Simulation summary

In5P3As2 in I-4m2 | GFN1-xTB (tight binding) (remark: without LO-TO splitting) | highest optical phonon frequency at Γ: 349 cm⁻¹
tetrataenite (NiFe), uniaxial strain ∥ [001]: -1.6% | GGA-PBEsol (remark: without LO-TO splitting) | highest optical phonon frequency at Γ: 308 cm⁻¹
L10 NiPt in P4/mmm, No. 123 | GGA-PBE (remark: without LO-TO splitting) | highest optical phonon frequency at Γ: 231 cm⁻¹
WMo2 in Fmmm | GGA-PBEsol (remark: without LO-TO splitting) | highest optical phonon frequency at Γ: 241 cm⁻¹
rock-salt PaC | SevenNet-l3i5 (machine-learned potential) (remark: without LO-TO splitting) | highest optical phonon frequency at Γ: 244 cm⁻¹
LaIrP in I41md | rev-vdW-DF2 (remark: without LO-TO splitting) | highest optical phonon frequency at Γ: 325 cm⁻¹
Al3Nb3N8 in Pm | PET-OMat-S+D3(BJ) (machine-learned potential) (remark: without LO-TO splitting) | highest optical phonon frequency at Γ: 943 cm⁻¹
RbNaH2O2 in Pm, No. 6 | SevenNet-0 (machine-learned potential) (remark: without LO-TO splitting) | highest optical phonon frequency at Γ: 3775 cm⁻¹
AlGaAsN in I212121, No. 24 | PET-OMat-S (machine-learned potential) (remark: without LO-TO splitting) | highest optical phonon frequency at Γ: 598 cm⁻¹
nitratine (NaNO3) in R-3c, No. 167, +1.5% equibiaxial strain in (0001) | GGA-PBEsol (remark: without LO-TO splitting) | highest optical phonon frequency at Γ: 1409 cm⁻¹ [observed: NaNO3 (R-3c): highest zone-centre phonon = 1384 cm⁻¹ (powder, film, micro-Raman)]
AlB2-type YB2 in P6/mmm, +2% biaxial strain in the (0001) plane | DFT-LDA (remark: without LO-TO splitting) | highest optical phonon frequency at Γ: 600 cm⁻¹
HfMoTiN3 in Imm2 | SevenNet-0 (machine-learned potential) (remark: without LO-TO splitting) | highest optical phonon frequency at Γ: 473 cm⁻¹
In3GaSe4 in Cmmm | GGA-PBEsol (remark: without LO-TO splitting) | highest optical phonon frequency at Γ: 148 cm⁻¹
SnSi3C2Ge2 in Cmm2, No. 35 | GFN1-xTB (tight binding) (remark: without LO-TO splitting) | highest optical phonon frequency at Γ: 750 cm⁻¹
InGaMgO4 in R3m, No. 160, +3% equibiaxial strain in (0001) | GGA-PBEsol (remark: without LO-TO splitting) | highest optical phonon frequency at Γ: 645 cm⁻¹
AlN, 2D sheet | DFT-LDA (remark: without LO-TO splitting) | highest optical phonon frequency at Γ: 891 cm⁻¹
FeCoMnNi in Pmmm, No. 47 | PET-OMat-S (machine-learned potential) (remark: without LO-TO splitting) | highest optical phonon frequency at Γ: 286 cm⁻¹
HgSO4 in F-43m, No. 216 | GGA-PBE (remark: without LO-TO splitting) | highest optical phonon frequency at Γ: 1058 cm⁻¹
SiO2 in Pna21, No. 33, uniaxial strain ∥ [001]: +1.6% | GGA-PBEsol (remark: without LO-TO splitting) | highest optical phonon frequency at Γ: 1181 cm⁻¹ [observed: unstrained SiO2 (P42/mnm): highest zone-centre phonon = 966.2 cm⁻¹ (Raman)]
Lu2F3Cl3 in P-6m2, No. 187 | GGA-PBEsol (remark: without LO-TO splitting) | highest optical phonon frequency at Γ: 392 cm⁻¹
W2SeTe3 in P3m1, No. 156, external pressure of 4.5 GPa | PBE+D3(BJ) (remark: without LO-TO splitting) | highest optical phonon frequency at Γ: 283 cm⁻¹
ZrSe2 in P-3m1 | DFT-LDA (remark: without LO-TO splitting) | highest optical phonon frequency at Γ: 252 cm⁻¹
InGaSTe2, 2D sheet, constrained to the InSbSTe2 lattice | GGA-PBEsol (remark: without LO-TO splitting) | highest optical phonon frequency at Γ: 197 cm⁻¹
HfMoN2 in P-6m2, No. 187, external pressure of 9 GPa | MACE-MPA-0 (machine-learned potential) (remark: without LO-TO splitting) | highest optical phonon frequency at Γ: 470 cm⁻¹